tetragonal Sr2ZrRuO6 in I4/m by MACE-MPA-0 (machine-learned potential) -> V/N 13 Å3/atom
hcp Rh in P63/mmc, at p = 4.5 GPa by PET-OMat-S (machine-learned potential) -> V/N 14 Å3/atom; vs measured: Rh (Fm-3m) at ambient pressure: volume = 13.75 Å³/atom (diffraction)
trigonal ordered MoS0.25Se1.75 in P3m1, ε_biax = -1.5% in the (0001) plane by PBE+D3(BJ) -> V/N 19 Å3/atom
Nb2O5 in Pmm2, +3% biaxial strain in the (001) plane by DFT-PBE -> V/N 13 Å3/atom; vs measured: unstrained Nb2O5 (C2/c): volume = 11.91 Å³/atom (diffraction)